According to DFT-PBEsol, tetragonal BaPdNiAs<sub>2</sub> (space group No. 119) (+0.5% biaxial strain parallel to (110)) has an a-axis length of 4.268 Å, a c of 11.29 Å, a D<sub>calc</sub> of 7.304 g cm⁻³, an average nearest-neighbor distance of 2.635 Å, a minimum distance from As to its nearest neighbors of 2.439 Å and a maximum first-shell bond length around arsenic of 2.439 Å.
At the GFN1-xTB (tight binding) level, ZnC12 (space group P6/mmm) (on the lattice of LiC12) shows a theoretical bandgap of 0.00 eV.
At the DFT-PBEsol level, rhombohedral Mg<sub>4</sub>CePtAg<sub>2</sub> (space group No. 166) (uniaxial strain ε = -0.5% along [11-20]) shows a c of 26.31 Å, a D<sub>calc</sub> of 6.587 g cm⁻³, an average nearest-neighbor distance of 2.730 Å, a minimum distance from Pt to its nearest neighbors of 2.554 Å, a maximum first-shell bond length around platinum of 2.790 Å and an average lateral strain of 0.209 %.
According to r2SCAN+rVV10, hexagonal InGaO<sub>3</sub> has an electron band mass of 0.22 m0.
According to DFT-PBEsol, Cd2SnSiO6 (space group R3) has an electron band mass of 0.21 m0.
At the PET-OMat-S (machine-learned potential) level, tetragonal Ga<sub>3</sub>PAs<sub>2</sub> (space group No. 119) shows a V/N of 22.8 Å^3/atom.
At the PBEsol0 level, K2NaNb3O9 (space group P3m1) shows a theoretical smallest direct gap of 4.675 eV.
According to rev-vdW-DF2, AlB5N5P (space group Cm) has a theoretical bandgap of 0.00 eV.
At the DFT-PBE level, Mn3CoNi4 (space group Cmmm) shows a largest local magnetic moment (spin contribution) of 3.414 Bohr magnetons.
According to HSEsol, trigonal Hf<sub>3</sub>S<sub>4</sub>Se<sub>2</sub> (space group No. 164) has a theoretical smallest direct gap of 1.678 eV.
At the DFT (r2SCAN) level, PtCuAl4 (space group P4/mmm) shows a D<sub>calc</sub> of 6.069 g cm⁻³, an average nearest-neighbor distance of 2.525 Å, an a-axis length of 4.192 Å, a c of 5.707 Å and an average distance from the Pt site to its 10 nearest neighbors of 2.612 Å.
According to HSE06@PBE, monoclinic TaNbO<sub>5</sub> (space group No. 10) has a theoretical smallest direct gap of 4.021 eV.
According to DFT-PBEsol, tetragonal Sr<sub>2</sub>HfSnO<sub>6</sub> (space group No. 123) (at a pressure of 7.5 GPa) has a ΔV/V<sub>0</sub> of -4.012 %.
According to PBEsol+D3, zinc-blende KCl has an enthalpy of formation of -1.95 eV/atom. Experimentally, KCl (Fm-3m) has a formation enthalpy of -436.5 kJ/mol (298 K).
According to WC, a two-dimensional (2D) nanosheet of Zn<sub>2</sub>SSe (remark: without LO-TO splitting) has an ω<sub>max</sub>(Γ) of 271 1/cm.
At the DFT (r2SCAN) level, La3Si2 (space group P4/mbm) shows a V/N of 28.2 Å^3/atom.
According to DFT-PBEsol, a sheet of Mo2SSe3 (-1.5% biaxial strain in its plane) (remark: doubtful) has an electron affinity (EA) of 4.02 eV.
At the DFT-PBE level, Dy4MnS7 (space group Cm) shows a V/N of 22.0 Å^3/atom.
According to PBEsol+D3(BJ), chalcopyrite CuInSe<sub>2</sub> (uniaxial strain ε = +2.25% along [110]) has a V/N of 23.5 Å^3/atom. As measured, unstrained CuInSe2 (I-42d) has a volume of 24.30 Å³/atom (293 K, diffraction).
According to DFT-PBE, hexagonal KMoAsCl<sub>2</sub> (space group No. 187) (fixed KTiAsCl<sub>2</sub> cell) has an electronic DOS in a window of about ±0.2 eV centered on the Fermi energy of 0.195 states/eV per atom, a degree of spin polarisation around E<sub>F</sub> of -9.87 % and a largest local magnetic moment (spin contribution) of 1.313 Bohr magnetons.
According to DFT (LDA), cubic Cr (space group No. 229) has a compression modulus of 306 GPa. In experiments on it, the bulk modulus is 162 GPa (bcc, single crystal, 300 K, adiabatic).
At the DFT-PBE level, hexagonal CrSi<sub>2</sub> (uniaxial strain ε = +2.4% along [0001]) (remark: without LO-TO splitting) shows an ω<sub>max</sub>(Γ) of 451 1/cm. Experimentally, CrSi2 (P6222) has a highest zone-centre phonon of 456 cm⁻¹ (the highest Raman-active mode, at 295 K, by Raman spectroscopy, on a single crystal).
At the DFT-PBE level, GeHf5N8 (space group I-4) (-1.5% biaxial strain in the (001) plane) shows a hole effective mass m<sub>h</sub>* harmonically averaged over directions of 1.543 m0, an energy relative to the unstrained structure of 2.559 meV/atom and a half-trace of the in-plane stress tensor (compression negative) of -1.626 GPa.
At the DFT-PBEsol level, tetragonal ScNbO<sub>4</sub> (space group No. 115) (at a pressure of 5 GPa) shows a V/N of 10.2 Å^3/atom.